DFT results

[DFT (PBEsol)] BaCo₆As₂ [P4/mmm], +2.4% (001) biaxial strain: total magnetic moment per atom = 0.82 μB/atom
[DFT (PBEsol)] TiMo₃Al₈ [Pm]: cell volume per atom = 15.5 Å3/atom
[optB88-vdW] NaLaPb₂O₆ [P4/mmm]: cell volume per atom = 15.4 Å3/atom
[rVV10] FePt₃ [P4/mmm]: cell volume per atom = 15.3 Å3/atom; vs lab value: FePt3 (Pm-3m): volume 14.42 Å³/atom (diffraction)
[r2SCAN meta-GGA] Al₅Ga₃Sb₄As₄ [Cm]: hole effective mass (harmonic mean over directions) = 0.213 m_0, Hill-averaged shear modulus G_H = 34.70 GPa, VRH Young's modulus = 86.73 GPa, Poisson's ratio (Voigt–Reuss–Hill average) = 0.250, calculated Vickers hardness (empirical relation) = 5.240 GPa
[optPBE-vdW] Hf₂OsAl₃ [P6₃/mmc]: frequency of the lowest Γ-point optical mode (negative values denote imaginary frequencies) = 76.09 1/cm
[HSE06 hybrid DFT] MgC2 [P42/mnm], -1.5% biaxial strain in the (100) plane: conduction-band effective mass = 0.42 m_0
[DFT (PBEsol)] PbCdSn2S4 [Imma]: computed band gap = 0.00 eV
[MS2] Ti₂Rh₂ZnGa [C2/m] (remark: doubtful: it includes the strain energy of another functional's geometry): formation enthalpy = -0.66 eV atom⁻¹
[MS-B86bl] Au2CuAlTe4 [Aem2]: density of states within about 0.4 eV of the Fermi energy = 0.520 states/eV per atom
[SevenNet-0 (machine-learned potential)] Y4Ru4Ga [C2/m]: bulk modulus B = 103 GPa
[HSE06 hybrid DFT] Ni6Pd2Sn3Sb [Pmm2]: computed band gap = 0.00 eV
[DFT (PBEsol)] Pt2SSe3, sheet (remark: doubtful): ionisation energy = 5.96 eV
[r2SCAN+D3(BJ)] C₈H₁₂O₄ [P1̄], 6 GPa: hole effective mass (harmonic mean over directions) = 1.958 m_0
[MVS] GaBN2 [P3m1], +1% biaxial strain in the (0001) plane: conduction-band effective mass = 0.35 m_0
[DFT (PBEsol)] LaRuPbSi [P2₁/m]: density of states within about 0.2 eV of the Fermi energy = 0.429 states/eV per atom, Hill-averaged shear modulus G_H = 49.71 GPa, VRH Young's modulus = 127.9 GPa, Poisson's ratio (Voigt–Reuss–Hill average) = 0.286, longitudinal sound speed in the polycrystalline material = 4.290 km s⁻¹, transverse elastic wave velocity in the polycrystal = 2.348 km s⁻¹
[WC] CsCl-type CoSi [Pm3̄m], magnetic moments reversed on every other (001) plane: computed band gap = 0.00 eV
[r2SCAN meta-GGA] NiRhAl2 [Fm-3m]: cell volume per atom = 12.6 Å3/atom
[r2SCAN+SOC] RePd5 [Cmmm]: cell volume per atom = 14.8 Å3/atom
[BEEF-vdW] VCrPt₆ [P4/mmm] (remark: doubtful: it includes the strain energy of another functional's geometry): formation enthalpy = -0.30 eV atom⁻¹
[HSE06 hybrid DFT] Rh₅PtNi₄ [P3m1]: computed band gap = 0.00 eV
[r2SCAN meta-GGA] cubic perovskite KMnCl₃, 1 GPa: total magnetic moment per atom = 0.00 μB/atom
[DD-RSH-CAM] SrZnGeSe₄ [Ama2]: computed band gap = 2.84 eV
[r2SCAN meta-GGA] Y₃BiO₇ [Cmcm]: formation enthalpy = -3.04 eV atom⁻¹
[SevenNet-l3i5 (machine-learned potential)] Zn₇Cu [Fmmm]: cell volume per atom = 14.5 Å3/atom
[DFT (PBEsol)] Mn₄VFeTi₂N₂ [I4/mmm] (remark: doubtful): near-E_F spin polarization = -28.46 %
[DFT (PBEsol)] Mn₄Co₃Pt [P4/mmm]: density ρ = 10.27 g/cm3, avg. NN distance r_NN = 2.473 angstrom, length of lattice vector a = 2.866 angstrom, unit-cell parameter c = 11.65 angstrom, ⟨d_NN⟩ (Pt site, 8-fold coordination) = 2.631 angstrom
[PBE0] BaMoPO₆ [P312]: computed band gap = 3.12 eV
[r2SCAN meta-GGA] MgInSnSb [P4mm] (remark: doubtful: the cell may not be fully relaxed): unit-cell parameter c = 9.117 angstrom
[r2SCANh] La₂MoO₆ [I4̄2m], 12 GPa: photon energy at which the absorption coefficient reaches 10 μm⁻¹ = 5.298 eV, reflectivity at 589 nm = 12.57 %, n at 589 nm = 2.099, absorption index k at 589 nm = 0.000, n at 193 nm = 2.103, absorption index k at 193 nm = 0.689
[PET-OMat-S+D3(BJ) (machine-learned potential)] C₁₁H₂₄Cl₆Ga₂Te₂ [P1̄], 1 GPa: cell volume per atom = 11.9 Å3/atom
[GAM] Li₄SnSiS₆ [Cm] (remark: doubtful): conduction-band effective mass = 0.46 m_0